As2Se3(0001) surface (R-3m) / r2SCAN+D4 / ionization energy 5.4 eV
wurtzite ZnO(10-10) surface / r2SCAN / ionization energy 5.9 eV; vs experiment: ionisation energy = 8 eV ((10-10) face)
Gd3InO6(21-34) surface (R-3) / r2SCAN / ionization energy 4.7 eV
La2MoO6(103) surface (I-42m) / r2SCAN / ionization energy 6.7 eV
Nb2O3I4 (C2/c), (100) surface / r2SCAN+D4 / ionization energy 5.9 eV
NaCu2VO4(101) surface (I-42m) / r2SCAN+U+rVV10 / ionization energy 4.5 eV
1T-SnSe2 (P-3m1), (0001) surface / r2SCAN+rVV10 / ionization energy 6.3 eV
rock-salt SrTe (Fm-3m), (100) surface / r2SCAN+rVV10 / ionization energy 4.7 eV
BeB2O4 (I-42d), (101) surface / r2SCAN / ionization energy 7.6 eV
AgP2(100) surface (P2_1/c) / r2SCAN / ionization energy 4.1 eV
MgHfO2(OH)2(001) surface (P2_1/c) / r2SCAN+rVV10 / ionization energy 6.6 eV
Mg2NBr(0001) surface (R-3m) / r2SCAN / ionization energy 6.1 eV
CsK2NaGe2Si2(001) surface (Pnma) / r2SCAN / ionization energy 2.6 eV
AgMn2InTe4(102) surface (I-42m) / r2SCAN+rVV10 / ionization energy 5.5 eV
CsBa3PbBi(010) surface (Pmc2_1) / r2SCAN+rVV10 / ionization energy 1.6 eV
PtSbS(100) surface (P2_13) / r2SCAN+rVV10 / ionization energy 5.0 eV